DFT results

With r²SCAN, we obtain for HfTa4Fe in C2/m a density of 15.16 g/cm³, a mean distance to the nearest neighbour of 2.755 Å, a lattice constant a of 10.15 Å, a lattice constant b of 3.235 Å, a lattice constant c of 6.815 Å and a β of the conventional cell of 110.2 °.
With r²SCAN, we obtain for Hf6ScGaN in P3m1 a density of 11.40 g/cm³, a mean distance to the nearest neighbour of 2.423 Å, a lattice constant a of 6.318 Å, a lattice constant c of 5.052 Å and a mean distance from the Sc site to its 12 nearest neighbours of 3.138 Å.
Calculations on CuNb in Pm-3m with r²SCAN (remark: without LO-TO splitting) yield a highest zone-center phonon frequency of 159 cm-1.
With r2SCAN+D3(BJ), we obtain for HfVTi3S10 in P3m1 a volume of 19.3 Å³/atom.
With SevenNet-l3i5 (machine-learned potential), we obtain for Mn3P in I-4 ([001] axis strained uniaxially by +1.6%) a volume of 11.0 Å³/atom. As measured, unstrained Mn3P (I-4) has a volume of 12.13 Å³/atom (diffraction).
Calculations on ZrRhCuIn in F-43m with r²SCAN yield a lattice constant a of 6.455 Å, a density of 9.200 g/cm³ and a mean distance to the nearest neighbour of 2.795 Å.
With MACE-MPA-0 (machine-learned potential), we obtain for MnIr2Sn4 in R-3m (fixed MnIr2Al4 cell) a shear modulus (Hill average) of 55.67 GPa, a Young's modulus (Hill average) of 158.8 GPa, an elastic constant C11 of 437.6 GPa, an elastic constant C12 of 350.2 GPa, an elastic constant C13 of 287.6 GPa and an elastic constant C33 of 516.7 GPa.
With LAK, we obtain for Sr4CaO5 in I4/m a theoretical band gap of 3.93 eV.
With r²SCAN, we obtain for cubic Laves phase LaOs2 a density of states within about 0.2 eV of the Fermi level of 1.178 states/eV per atom, an elastic constant C11 of 177.0 GPa, an elastic constant C12 of 199.1 GPa and an elastic constant C44 of 6.06 GPa.
With MACE-MPA-0 (machine-learned potential), we obtain for Li2CdGeSe3Te in Cm a formation energy of -0.70 eV/atom.
With PBEsol, we obtain for CaTlInPbBr6 in R3 a volume of 35.5 Å³/atom.
With PBEsol, we obtain for CsRbK4I6 in C2/m a theoretical smallest direct gap of 3.809 eV.